- Mo2P3 [P-6m2], +1.5% biaxial strain in the (0001) plane: HSE06 hybrid DFT lowest zone-center optical phonon frequency (negative if imaginary) 148.7 cm^-1
- Ca4Cl3FAt4 [I-42m]: r2SCAN+D3(BJ) (remark: without LO-TO splitting) ω_max(Γ) 293 cm^-1
- KNa4Rb3S4 [#107]: MS0 E_form -1.22 eV per atom
- Hf2PdSi2 [#71], external pressure of 1.5 GPa: r2SCAN+D3(BJ) theoretical bandgap 0.00 eV
- Cu3Pd [#166]: HSE06 hybrid DFT theoretical bandgap 0.00 eV; vs experiment: Cu3Pd (Fm-3m): band gap = 0 eV (a metal, no gap)
- AlAs3In5P3 [#156]: PET-OMat-S (machine-learned potential) E_form -0.26 eV per atom
- AlCW2 [#194], -2.25% isotropic strain within the (10-10) plane: HSE12s theoretical bandgap 0.00 eV
- O4SbSc [#12]: DFT (PBEsol) static εr 11.0
- AgBaPd2Pt2 [#44]: PBEsol+U+SOC DOS near EF (about ±0.2 eV) 0.547 states/eV per atom
- Cd3Hg2MgS6 [#156]: DFT (PBEsol) volume per atom 24.6 Å3/atom
- SrCuO6I [P312], +1.5% uniaxial strain along [1-100]: MGGAC magnetic moment per atom 0.22 Bohr magnetons per atom
- cubic O3Re [#221]: HSE06 hybrid DFT (remark: without LO-TO splitting) ω_max(Γ) 720 cm^-1
- AsCaLaSe [#160]: r2SCAN+D3(BJ) lowest zone-center optical phonon frequency (negative if imaginary) 108.1 cm^-1, average ε∞ 8.167, long-wavelength index of refraction (isotropic average) 2.858
- Mg3ZnSe4 [P-43m], at 10 GPa: r2SCAN meta-GGA static εr 6.5
- Pt2RhZn [#65], under biaxial strain of -4.5% in the (001) plane, other dimensions fixed: WC DOS near EF (about ±0.2 eV) 0.719 states/eV per atom, mean magnitude of the group velocity on the Fermi surface 5.231 10⁵ m/s
- BaPbS2 [Pm]: DFT (PBEsol) lowest zone-center optical phonon frequency (negative if imaginary) 49.08 cm^-1
- wurtzite SZn, uniaxial [1-100] strain of -4.5%: WC ΔE vs. the undeformed cell 11.62 meV/atom, uniaxial stress σ (positive in tension) -4.101 GPa
- HgMg5O6 [#10]: r2SCAN meta-GGA theoretical bandgap 2.02 eV
- ScRh3 [Pm-3m]: BEEF-vdW E_form -0.63 eV per atom; vs experiment: formation enthalpy = -207 kJ/mol (give or take 0.015, by direct synthesis calorimetry)
- C4HfSn2Ti [#156]: DFT-LDA E_form 0.37 eV per atom
- CuRh [#221]: optB88-vdW theoretical bandgap 0.00 eV
- Al2As2GaSb [#44], +1.2% isotropic strain within the (010) plane: PET-OMAD-S (machine-learned potential) ΔE vs. the undeformed cell 2.794 meV/atom, mean in-plane stress σ∥ (positive = tensile) 1.487 GPa
- AuClS2 [#20]: DD-r2SCANH theoretical bandgap 1.80 eV
- C2Mo3 [#167]: r2SCAN+SOC DOS near EF (about ±0.2 eV) 0.710 states/eV per atom